[GGA-PBE] BiNbS2Se2, two-dimensional crystal, +4.5% in-plane biaxial strain: E_strain = 30.88 meV atom⁻¹, mean in-plane stress (σ_xx + σ_yy)/2 (negative in compression) = 2.212 N/m
[PBE0] SiGe5P8 [Pm, #6], external pressure of 4 GPa: calculated E_g (direct) = 1.122 eV
[GGA-PBE] Sc2YN3 [P-3m1]: incompressibility = 181 GPa
[GFN1-xTB (tight binding)] GeSi3 [P2/m, #10], biaxially strained by -1.6% in the (100) plane (remark: without LO-TO splitting): maximum zone-center phonon frequency (no LO-TO splitting) = 454 cm^-1; vs experiment: Si0.75Ge0.25 (diamond-type random alloy, Fd-3m): highest zone-centre phonon = 502 cm⁻¹ (film, 300 K, Raman scattering)
[GGA-PBE] fcc elemental iron [Fm-3m, #225] (remark: not the ground state): mean Fermi velocity ⟨v_F⟩ = 3.761 10⁵ m/s, spin polarisation in the vicinity of the Fermi level = 13.28 %, isotropic shear modulus μ (Hill approximation) = 141.0 GPa, modulus of elasticity (Hill average) = 346.1 GPa, C44 = 184.3 GPa, maximum atom-resolved spin moment = 1.003 μB; vs experiment: Young's modulus = 120 GPa (austenite (fcc), 1185 K, dynamic technique), C44 = 77 GPa (fcc, 1428 K), ordered moment = 0.7 μB (γ, for Fe, neutron diffraction); Fe (α bcc, Im-3m): shear modulus = 82 GPa
[PBE+U] V2Ti2O7 (vanadium titanium oxide) [Ima2, #46]: a-axis lattice constant = 10.37 angstrom, lattice parameter b = 6.932 angstrom, c = 7.572 angstrom
[GGA-PBEsol] Ca3NiReSe7 (calcium nickel rhenium selenide) [I4mm, #107], external pressure of 3 GPa: electronic density of states near the Fermi level (within about 0.4 eV) = 0.537 states/eV per atom
[LDA] cubic antiperovskite lithium oxide chloride: lowest ω_opt(Γ) (< 0 if imaginary) = 160.2 cm^-1, orientationally averaged electronic relative permittivity ε_r,∞ = 3.302, static refractive index n(0) averaged over directions = 1.817, refractive index difference n_e − n_o = 0.000
[GGA-PBEsol] Mg7La intermetallic [P4/mmm, #123], biaxially strained by +2% in the (001) plane (remark: without LO-TO splitting): maximum zone-center phonon frequency (no LO-TO splitting) = 235 cm^-1
[GGA-PBE] Ti2MnFe intermetallic [P4/mmm, #123]: a-axis lattice constant = 2.967 angstrom, c = 5.947 angstrom, density ρ = 6.550 g/cc, average nearest-neighbor distance = 2.571 angstrom, shortest Fe–neighbor distance in the first coordination shell = 2.571 angstrom, longest center-to-vertex distance in the Fe coordination polyhedron = 2.571 angstrom
[GGA-PBEsol] ScAl3N4 [P3m1]: enthalpy of formation = -1.51 eV/atom
[LDA] delafossite ScCuO2 [R-3m, #166], external pressure of 1.5 GPa: CBM effective mass = 0.64 m_e
[GGA-PBEsol] InBSb2 [P3m1, #156]: density ρ = 6.070 g/cc, average nearest-neighbor distance = 2.425 angstrom, a-axis lattice constant = 4.041 angstrom, c = 7.140 angstrom, average Sb-site bond length (first coordination sphere) = 2.388 angstrom
[PET-OMAD-S+D3(BJ) (machine-learned potential)] MgZn3O4 (magnesium zinc oxide) [P3m1, #156], +1.6% uniaxial deformation along [1-100]: average volume per atom = 11.7 A^3/atom
[GGA-PBE] NbRuO4 (niobium ruthenium oxide) [Cmmm, #65]: density ρ = 6.233 g/cc, average nearest-neighbor distance = 2.013 angstrom, a-axis lattice constant = 6.697 angstrom, lattice parameter b = 6.734 angstrom, c = 3.048 angstrom, average Ru-site bond length (6 nearest neighbors) = 2.036 angstrom
[GGA-PBE] InAlO3 (indium aluminum oxide) [R-3c, #167], using the LaAlO3 cell parameters: average nearest-neighbor distance = 2.022 angstrom, average In-site bond length (12 nearest neighbors) = 2.731 angstrom
[GGA-PBEsol] SnHf3O4H6 [Fm-3m, #225], external pressure of 12 GPa: a-axis lattice constant = 10.21 angstrom, density ρ = 9.047 g/cc, average nearest-neighbor distance = 2.020 angstrom, average Sn-site bond length (4 nearest neighbors) = 2.255 angstrom
[B3LYP] Na3CuO3 (sodium copper oxide) [P42/mnm, #136], biaxially strained by -1.5% in the (110) plane: calculated bandgap = 3.06 eV
[PBE0] BaInP (barium indium phosphide) [I41md, #109] (remark: doubtful: the step to a band edge, which was taken from another method's bands, may not hold here): calculated E_g (direct) = 0.827 eV
[PET-OMat-S (machine-learned potential)] Y2ScInN4 [P2/m], -2.4% biaxial strain in the (001) plane, other dimensions held: E_strain = 20.76 meV atom⁻¹, average in-plane stress (tensile positive) = -10.74 GPa
[rev-vdW-DF2] Hf3ZrS8 [P-3m1]: calculated E_g (direct) = 1.465 eV
[r²SCAN] MoSiAs [P4/nmm, #129]: electronic density of states near the Fermi level (within about 0.2 eV) = 0.537 states/eV per atom
[MS2] K2As4S7 [C2/c, #15]: directional harmonic mean hole mass ⟨1/m_h*⟩⁻¹ = 1.665 m_e
[GGA-PBEsol] PbSi6C7 [R3m, #160]: electronic density of states near the Fermi level (within about 0.4 eV) = 0.037 states/eV per atom
[GGA-PBE] GeHf5N8 [Pm, #6]: density ρ = 8.191 g/cc, average nearest-neighbor distance = 2.009 angstrom, a-axis lattice constant = 8.106 angstrom, lattice parameter b = 3.504 angstrom, c = 8.596 angstrom, β angle of the conventional unit cell = 116.6 °
[SCAN] Hf2ZrCN2 [Pm, #6]: electronic density of states near the Fermi level (within about 0.4 eV) = 0.259 states/eV per atom
[rSCAN] Ta2S5 (tantalum sulfide) [C2/m, #12] (remark: doubtful: it includes the strain energy of another functional's geometry): enthalpy of formation = -0.85 eV/atom
[GGA-PBEsol] silver sesquioxide [Fdd2, #43], -1.5% uniaxial deformation along [001]: a-axis lattice constant = 10.48 angstrom, lattice parameter b = 12.89 angstrom, c = 3.628 angstrom, density ρ = 7.151 g/cc, average nearest-neighbor distance = 1.978 angstrom, shortest Ag–neighbor distance in the first coordination shell = 1.956 angstrom; vs experiment: Ag2O3 (Fdd2): a = 10.49, b = 12.869, c = 3.664 Å (diffraction, on the paper's own axes); unstrained Ag2O3 (Fdd2): density = 7.084 g/cm³
[GGA-PBE] In2HfGeO7 [Cm, #8]: CBM effective mass = 0.37 m_e
[HSE06] Pb4S3Se [R-3m, #166], biaxially strained by -1.5% in the (0001) plane: calculated bandgap = 0.40 eV
[r²SCAN] Cu2CN2 [I4/mmm, #139], biaxially strained by -2.25% in the (100) plane, cell otherwise fixed (remark: without LO-TO splitting): maximum zone-center phonon frequency (no LO-TO splitting) = 2044 cm^-1
[revPBE] ZrPtS4 (zirconium platinum sulfide), two-dimensional crystal, uniaxial Δa/a_0 = +0.8%, with a the shortest lattice vector: ionization energy = 5.96 eV